DFT results

crystal, symmetry, lab value, method, volume [Å³ per atom]
hexagonal NaCuSe, P63/mmc, NaCuSe (P4/nmm): volume = 19.11 Å³/atom (diffraction), DFT (PBEsol), 19.8